Calculated properties

- copper monotelluride, P_Te in a sheet, 25% P: PBE (remark: doubtful) work function 4.63 eV
- In3AlGa2S2Se4 (Cm): SevenNet-l3i5+D3(BJ) (machine-learned potential) shear modulus (Hill average) 11.79 GPa, Young's modulus (Hill average) 31.03 GPa, highest zone-centre vibration of the computed cell 344.8 cm⁻¹, energy of mixing from In3Ga3S2Se4 and In3Al3S2Se4 in the Cm structure 1.606 meV/atom
- orthorhombic lithium indium diselenide, (010) surface plane, 8.4 Å film: r2SCAN electron affinity 3.94 eV
- MgBi, (11-20) film, about 9 Å thick: PBE density of states within about 0.2 eV of the Fermi level 0.355 states/eV per atom
- YSc2InN4 (I-4m2), neutral Sc vacancy (site 1 of 2), under +2.25% of biaxial strain in the (001) plane, 32-atom cell: PBEsol (remark: doubtful: the moment doesn't fit the electron count, so bands are partly filled on this k-mesh) theoretical widest gap near the Fermi level 0.863 eV, theoretical gap between filled and empty levels 0.000 eV
- In₂GaAsSb₂ (P3m1, no. 156), (112̄0) surface plane, 4.4 Å film: PBEsol surface energy 0.40 J/m²
- tetragonal perovskite lead titanate, neutral V_O (next to 2 Ti), 30-atom cell, from the pure elements: PW91 (remark: doubtful: it includes the strain energy of another functional's geometry) formation energy 4.83 eV
- samarium oxychloride (P4/nmm, no. 129), (100) surface plane, 3.9 Å film: PBEsol (remark: doubtful: the cell isn't fully relaxed) ionization energy 5.66 eV
- diopside (calcium magnesium metasilicate) (C2/c, no. 15): LDA (remark: doubtful) hole mass (harmonic mean over directions) 2.028 m_e
- LiZnPS4 (I-4), Ge substituting for P, 1 in 5: HSE06 theoretical widest gap near the Fermi level 3.741 eV, theoretical gap between filled and empty levels 0.000 eV, net spin moment of the cell 0.993 μB, largest spin moment on one atom 0.111 μB; vs experiment: undoped LiZnPS4 (I-4): optical gap = 3.38 eV (at an unstated temperature)
- InGaPAs (R3m, no. 160), (112̄0) surface plane, 8.3 Å film: PBE theoretical band gap 1.20 eV
- CaZn₂As₂ (P3̄m1, no. 164), (112̄0) surface plane, 6.3 Å film: PBE ionization energy 4.23 eV
- CeLaAl₂Si₂ (Imm2, no. 44), (010) surface plane, 4.3 Å film: PBE (remark: doubtful) density of states within about 0.2 eV of the Fermi level 1.810 states/eV per atom
- Li₂TaNbO₆ (R3, no. 146): PBEsol energy of mixing from LiTaO3 and LiNbO3 in the R3c structure 1.488 meV/atom
- Li₂GaAlO₄ (C2/m, no. 12), (010) surface plane, 7.2 Å film: HSE06@PBE ionization energy 7.15 eV
- Ta₃SeS₅, 2D sheet: PBEsol (remark: doubtful: the cell and its end members may not have kept one structure) energy of mixing from TaS2 and TaSe2 as such sheets -0.333 meV/atom
- MgAu₂SiS₄ (Pmn2₁, no. 31), 2D sheet, 1 layer: optB86b-vdW ionization energy 5.44 eV
- HfSSe (P6₃mc, no. 186), 2D sheet, 1 layer: PBE+D3(BJ) mean distance to the nearest neighbour 2.606 Å, height between the outermost atoms 3.254 Å, lattice constant a 3.574 Å
- BP (P63/mmc), sheet, 2 layers: PBE theoretical smallest direct gap 0.515 eV; vs experiment: BP (F-43m): smallest direct gap = 4.25 eV (film, photo- and electroreflectance)
- hafnium monosilicide (P6₃/mmc, no. 194): MS2 (remark: doubtful) density of states within about 0.2 eV of the Fermi level 0.267 states/eV per atom, mean Fermi velocity 5.182 10⁵ m/s
- TiRuO₄ (Cmmm, no. 65): SevenNet-0 (machine-learned potential) volume 10.8 Å³ per atom
- platinum disulfide (Pa3̄, no. 205), (110) surface plane, 10.3 Å film: r2SCAN work function 5.68 eV
- B₂PAs (P4̄m2, no. 115), neutral Hᵢ, 32-atom cell: SCAN net spin moment of the cell 1 μB, largest spin moment on one atom 0.260 μB
- Na₂HgSI (P4/mmm, no. 123): PBE (remark: doubtful) density of states within about 0.4 eV of the Fermi level 0.067 states/eV per atom